DFT results

PET-MAD-S 1.6 (machine-learned potential) predicts that cubic In4AsN3 in P-43m (+1.5% uniaxial deformation along [111]) (remark: without LO-TO splitting) has a highest-frequency Γ mode without LO–TO splitting of 476 cm-1.

PET-OMat-S (machine-learned potential) predicts that trigonal NbTiZrN3 in P3m1 (remark: without LO-TO splitting) has a highest-frequency Γ mode without LO–TO splitting of 529 cm-1.

MACE-MPA-0 (machine-learned potential) gives rhombohedral Sn2Ag3Cu3 in R3m (remark: without LO-TO splitting) a highest-frequency Γ mode without LO–TO splitting of 157 cm-1.

MACE-MPA-0 (machine-learned potential) predicts that monoclinic Al6N5Sb in Cm (remark: without LO-TO splitting) has a highest-frequency Γ mode without LO–TO splitting of 740 cm-1.

DFT-PBEsol gives rhombohedral Co4SiGe3 in R3 (remark: without LO-TO splitting) a highest-frequency Γ mode without LO–TO splitting of 397 cm-1.

GFN1-xTB (tight binding) predicts that cubic Pb3SnTe4 in Pm-3m (remark: without LO-TO splitting) has a highest-frequency Γ mode without LO–TO splitting of 136 cm-1. When Sn0.25Pb0.75Te (alloy, Fm-3m) is measured, the highest zone-centre phonon is 35.7 cm⁻¹ (film, 300 K, infrared reflectivity).

PET-OMat-S (machine-learned potential) predicts that Ga in Cmce (at 4 GPa) (remark: without LO-TO splitting) has a highest-frequency Γ mode without LO–TO splitting of 251 cm-1. Experimentally, Ga (Cmce) at ambient pressure has a highest zone-centre phonon of 246 cm⁻¹ (Raman scattering).

DFT-PBE gives trigonal GaInSb2 in P3m1 (remark: without LO-TO splitting) a highest-frequency Γ mode without LO–TO splitting of 212 cm-1.

DFT-PBEsol predicts that trigonal GeSi2 in P3m1 (-2% uniaxial deformation along [0001]) (remark: without LO-TO splitting) has a highest-frequency Γ mode without LO–TO splitting of 490 cm-1.

DFT-r2SCAN gives WC-type MoN in P-6m2 (+2.4% biaxial strain in the (0001) plane) (remark: without LO-TO splitting) a highest-frequency Γ mode without LO–TO splitting of 480 cm-1.

DFT-PBEsol predicts that cubic Li3Bi in Fm-3m (+2.4% biaxial strain in the (001) plane, other dimensions held) (remark: without LO-TO splitting) has a highest-frequency Γ mode without LO–TO splitting of 308 cm-1.

DFT-PBEsol gives GaAlN2 in P3m1 (-1% uniaxial strain along [1-100]) (remark: without LO-TO splitting) a highest-frequency Γ mode without LO–TO splitting of 702 cm-1.

MACE-MPA-0 (machine-learned potential) predicts that Ta5Co11 in P4mm (remark: without LO-TO splitting) has a highest-frequency Γ mode without LO–TO splitting of 220 cm-1.

vdW-DF2 gives tetragonal lithium indium oxide in P4/mmm (5 GPa) (remark: without LO-TO splitting) a highest-frequency Γ mode without LO–TO splitting of 640 cm-1.

SevenNet-l3i5 (machine-learned potential) gives TiSiO4 in Cmmm (remark: without LO-TO splitting) a highest-frequency Γ mode without LO–TO splitting of 794 cm-1.

DFT-PBEsol predicts that monoclinic Ti3ZrO8 in P2 (10 GPa) (remark: without LO-TO splitting) has a highest-frequency Γ mode without LO–TO splitting of 827 cm-1.

PBEsol+D3(BJ) gives wurtzite CdSe in P63mc (+1% uniaxial strain along [0001]) (remark: without LO-TO splitting) a highest-frequency Γ mode without LO–TO splitting of 202 cm-1.

DFT-PBEsol predicts that tetragonal CdSnSeTe in P4/mmm (same cell size and shape as SnGeSeTe) (remark: without LO-TO splitting) has a highest-frequency Γ mode without LO–TO splitting of 135 cm-1.

PBE+D3(BJ) gives hexagonal ZrW3Se8 in P-6m2 (remark: without LO-TO splitting) a highest-frequency Γ mode without LO–TO splitting of 294 cm-1.

PET-OMat-S (machine-learned potential) predicts that Li3Zn in Fm-3m (on the lattice of Li3Au) (remark: without LO-TO splitting) has a highest-frequency Γ mode without LO–TO splitting of 393 cm-1.

DFT-PBEsol predicts that trigonal niobium subcarbide in P-3m1 ((0001) biaxial strain, ε∥ = +1%, ε⊥ = 0) (remark: without LO-TO splitting) has a highest-frequency Γ mode without LO–TO splitting of 616 cm-1.

MACE-MPA-0 (machine-learned potential) predicts that rhombohedral SnPbAu2Li4 in R3m (remark: without LO-TO splitting) has a highest-frequency Γ mode without LO–TO splitting of 312 cm-1.

CHGNet 0.3.0 (machine-learned potential) gives cubic copper in Fd-3m (remark: without LO-TO splitting) a highest-frequency Γ mode without LO–TO splitting of 393 cm-1.

PBEsol+D3(BJ) gives rhombohedral Mg4CdS4Te in R3m (remark: without LO-TO splitting) a highest-frequency Γ mode without LO–TO splitting of 392 cm-1.